DFT results

trigonal AuSnAs (P3m1, trigonal) | r2SCAN+rVV10 | atomic volume: 21.5 A^3/atom
ScRhGa (P-6m2) | LAK | atomic volume: 17.4 A^3/atom
3C-SiC (F$\bar{4}$3m, cubic), (110) biaxial strain, ε = +1.5% | hybrid DFT (HSE06) | computed minimum direct energy gap: 5.490 eV [experiment: unstrained SiC (cubic, F-43m): smallest direct gap 6.0 eV (300 K)]
orthorhombic Mg$_{3}$ZnO$_{4}$ (Pmm2, orthorhombic) | DD-RSH-CAM | computed minimum direct energy gap: 6.277 eV
monoclinic Ag$_{4}$SiGeTe$_{6}$ (Cm, monoclinic) | hybrid DFT (HSE06) | formation enthalpy: -0.14 eV per atom
tetragonal Mg$_{5}$PdIn (P4/mmm, tetragonal) | BLYP | atomic volume: 22.4 A^3/atom
orthorhombic Ga$_{3}$AlP$_{3}$As (Amm2, orthorhombic) | r2SCAN+SOC | atomic volume: 20.9 A^3/atom
tetragonal TiPd$_{3}$Zn$_{2}$ (P4/mmm, tetragonal) | r2SCAN+D3(BJ) | N(E) within ~0.2 eV of E$_{F}$: 0.366 states/eV per atom | spin polarization near E$_{F}$: 25.87 % | largest atomic spin magnetic moment: 0.667 μB
B20 RuSi, uniaxial strain ε = -1% along [110] | hybrid DFT (HSE06) | computed minimum direct energy gap: 0.866 eV | elastic strain energy: 1.404 meV/atom | tension-positive uniaxial stress: -3.523 GPa [experiment: unstrained RuSi (P213): band gap 0.26 eV (electrical transport)]
La6Zn4AlGa (I4/mmm) | DFT (PBEsol) | longitudinal wave velocity of the polycrystalline aggregate: 3.680 km/s | shear sound speed (polycrystalline): 2.015 km/s | Debye temperature (elastic): 227.7 K
YAlIn2N4 (P-42m) | hybrid DFT (HSE06) | softest optical mode frequency at q = 0 (negative if unstable): 127.5 cm-1
Ag2BeGeS4 (I-4) | DD-r2SCANH | computed minimum direct energy gap: 2.973 eV
orthorhombic Y$_{2}$Si (Cmcm, orthorhombic) | HSE03+SOC | N(E) within ~0.2 eV of E$_{F}$: 0.296 states/eV per atom
In3BP2As2 (Amm2) | PET-MAD-S 1.6 (machine-learned potential) (remark: without LO-TO splitting) | highest Γ-point phonon frequency: 551 cm-1
monoclinic Au$_{3}$CoNi$_{2}$O$_{6}$ (C2/m, monoclinic) | DFT (r2SCAN) (remark: not the ground state) | density: 10.61 g/cm^3 | mean NN distance: 1.953 Å | a-axis lattice constant: 5.097 Å | b-axis lattice constant: 8.796 Å | unit cell dimension c: 6.257 Å | conventional-cell β: 105.6 °
tetragonal HfCuGe (P4/nmm, tetragonal) | DFT (r2SCAN) | formation enthalpy: -0.54 eV per atom
tetragonal Sc$_{3}$CoIn$_{2}$ (P4/mmm, tetragonal), (110) biaxial strain, ε = +1.2% | DFT (PBEsol) | strain component in the direction normal to (110): -0.889 %
CsAgPbF6 (P312) | SevenNet-l3i5 (machine-learned potential) | formation enthalpy: -2.05 eV per atom
SrYAuS3 (Cmcm) | hybrid DFT (HSE06) | formation enthalpy: -1.73 eV per atom
trigonal In$_{3}$Ga$_{3}$As$_{4}$Sb$_{2}$ (P3m1, trigonal) | PET-MAD-S 1.6 (machine-learned potential) | elastic stiffness coefficient c$_{44}$: 24.95 GPa | Poisson's ratio (Hill): 0.279 | Vickers hardness predicted by an empirical model: 4.203 GPa | longitudinal wave velocity of the polycrystalline aggregate: 4.066 km/s | shear sound speed (polycrystalline): 2.252 km/s | Debye temperature (elastic): 247.0 K
LiIn2PS2 (I-4m2) | vdW-DF-cx | hole effective mass (harmonic mean over directions): 0.371 m0
trigonal BeZn$_{7}$S$_{5}$Se$_{3}$ (P3m1, trigonal) | DSH | computed energy band gap: 3.37 eV
rhombohedral TiNb$_{4}$ (R$\bar{3}$m, rhombohedral) | TM | atomic volume: 17.6 A^3/atom
hexagonal NiIn (P6$_{3}$/mmc, hexagonal) | DFT-LDA | N(E) within ~0.4 eV of E$_{F}$: 0.584 states/eV per atom